When rhombohedral CuTlO2 [#166] is calculated with HISS (remark: doubtful), the computed band gap is 1.19 eV.
When monoclinic ScSeF [#12] is calculated with r²SCAN+D3(BJ), the density is 4.468 g/cm³, the mean distance to the nearest neighbour is 2.326 Å, the lattice constant a is 9.445 Å, the lattice constant b is 3.723 Å, the lattice constant c is 6.334 Å and the β of the conventional cell is 107.4 °.
When monoclinic LaCuO2 [#12] is calculated with MACE-MPA-0+D3(BJ) (machine-learned potential), the volume is 18.0 Å³ per atom. In experiments on LaCuO2 (R-3m), the volume is 18.10 Å³/atom (diffraction).
When orthorhombic Ca2VO3 [#71] (ε = +1.6% along [010], all other strain components zero) is calculated with HLE16, the largest spin moment on one atom is 2.881 μB.
We ran hybrid DFT (HSE06) on MgHg3TeSe3 [Cm] and found that its computed smallest direct gap is 0.711 eV.
We ran SOGGA on monoclinic RbVOBr4 [#5] (remark: doubtful) and found that its electron effective mass is 2.48 electron masses.
We ran revTPSS on rhombohedral La2Rh3Au [#166] and found that its formation energy is -0.63 eV per atom.
We ran r²SCAN+SOC on monoclinic TaNb3Pt [#8] and found that its density of states within about 0.4 eV of the Fermi level is 0.824 states/eV per atom.